## cubic HgNaCs2F6 [Fm-3m], 4 GPa
vdW-DF-C09 results
remark: doubtful: the average over energy may be far from the value at the Fermi level itself, and can even change the other way
density of states within about 0.2 eV of the Fermi level: 0.823 states/eV per atom

## Hf6Nb2CrIn3 [Cmmm]
MACE-MPA-0 (machine-learned potential) results
volume: 20.4 Å³ per atom

## cubic AlFeMnW [F-43m]
optB88-vdW results
volume: 12.5 Å³ per atom

## TaNb7 [P4/mmm], on the lattice of TaW7
DFT (PBEsol) results
remark: without LO-TO splitting
top optical phonon: 256 cm⁻¹

## tetragonal Na3H2At [I4/mmm], +2% biaxial strain parallel to (001)
DFT (PBEsol) results
remark: without LO-TO splitting
top optical phonon: 767 cm⁻¹

## trigonal Sn2TeSe6 [P-31m]
r2SCAN+D3(BJ) results
energy of formation: -0.29 eV per atom

## trigonal Cd3MgS4 [P3m1], under uniaxial strain of +1.5% in the [0001] direction
PET-OMAD-S+D3(BJ) (machine-learned potential) results
energy relative to the unstrained cell: 1.008 meV/atom
uniaxial stress, positive in tension: 0.932 GPa

## B3 beryllium sulphide, (111)-plane biaxial strain: -1.5%, cell clamped out of plane
QSGW results
calculated band gap: 4.85 eV
measured: unstrained BeS (F-43m): band gap = 5.5 eV

## tetragonal CuRh2Nb [P4/mmm]
DFT-LDA results
lowest optical phonon at the zone centre (negative if imaginary): 140.6 cm⁻¹

## tetragonal ZnCu2I4 [I-42m]
r2SCAN meta-GGA results
volume: 31.4 Å³ per atom

## Sc2AlN3 [I4/mmm], +1.5% uniaxial strain along [001]
GW (G0W0@r2SCAN) results
calculated smallest direct gap: 1.578 eV

## rhombohedral Cd2Sn2SSe3 [R3m], using the Sn2Ge2SSe3 cell parameters
DFT-LDA results
density of states within about 0.2 eV of the Fermi level: 0.057 states/eV per atom

## orthorhombic GaSc2Y2N5 [Immm]
SCAN results
remark: doubtful: it includes the strain energy of another functional's geometry
energy of formation: -1.60 eV per atom

## trigonal Mo2W2Se5Te3 [P3m1]
r2SCAN+rVV10+SOC results
calculated band gap: 0.37 eV

## rhombohedral AlGa2B2As5 [R3m]
r2SCAN meta-GGA results
energy of formation: -0.15 eV per atom

## tetragonal bismuth oxytelluride (Bi2O2Te) [I4/mmm], under uniaxial strain of +3% in the [001] direction
DFT (PBEsol) results
lowest optical phonon at the zone centre (negative if imaginary): 47.00 cm⁻¹

## trigonal PtZr2S6 [P-3m1], +3% uniaxial deformation along [1-100], cell otherwise fixed
r2SCAN+D3(BJ) results
calculated band gap: 0.84 eV

## tetragonal PoAlGaS4 [I-4]
optB88-vdW results
energy of formation: -0.90 eV per atom

## Ni2AuZn [Cmmm]
DFT-LDA results
volume: 12.4 Å³ per atom

## trigonal ZrTi3C2As2 [P3m1]
DFT (PBEsol) results
lowest optical phonon at the zone centre (negative if imaginary): 116.8 cm⁻¹
resistivity from phonons at 300 K (in the basal plane): 42.92 μΩ cm
resistivity from phonons at 300 K (along c): 31.52 μΩ cm
electron-phonon coupling constant λ: 0.600
electrons' mean free path at 300 K: 3.611 nm

## MgBeSn2P2As2 [P1]
HSE06 hybrid DFT results
mean distance from Mg to its 4 nearest neighbours: 2.545 Å

## monoclinic Be2KCsBr6 [Cm], (100)-plane biaxial strain: +1.5%, cell clamped out of plane
SevenNet-l3i5 (machine-learned potential) results
energy relative to the unstrained cell: 1.094 meV/atom
mean in-plane stress, positive in tension: 0.318 GPa

## rhombohedral NbTi3CN3 [R3m]
DFT-LDA results
density of states within about 0.2 eV of the Fermi level: 0.384 states/eV per atom

## rhombohedral Al2Bi2BaO7 [R32]
DFT (PBEsol) results
mean electron mass: 0.86 electron masses

## monoclinic SnSi3 [Cm]
GFN1-xTB (tight binding) results
lowest optical phonon at the zone centre (negative if imaginary): 37.88 cm⁻¹

## trigonal Cd2Pt3 [P-3m1]
r2SCAN+SOC results
volume: 16.6 Å³ per atom

## hexagonal CdPbSSe [P6_3mc]
SCAN results
mean electron mass: 0.50 electron masses

## MgAg2SnSSe3 [Cm]
HSE06 hybrid DFT results
volume: 26.7 Å³ per atom

## Ti4GaB2S [P-6m2]
DFT (PBEsol) results
calculated band gap: 0.00 eV

## orthorhombic InKRbF5 [Pmmm]
PET-MAD-S 1.6 (machine-learned potential) results
energy of formation: -2.93 eV per atom

## hexagonal yttrium indate (YInO3) [P6_3/mmc]
MACE-MPA-0 (machine-learned potential) results
remark: without LO-TO splitting
top optical phonon: 614 cm⁻¹
measured: YInO3 (P63cm): highest zone-centre phonon = 611 cm⁻¹ (powder, 295 K, Raman)

## cubic HgPtNbLi [F-43m]
PET-OMat-S (machine-learned potential) results
volume: 16.5 Å³ per atom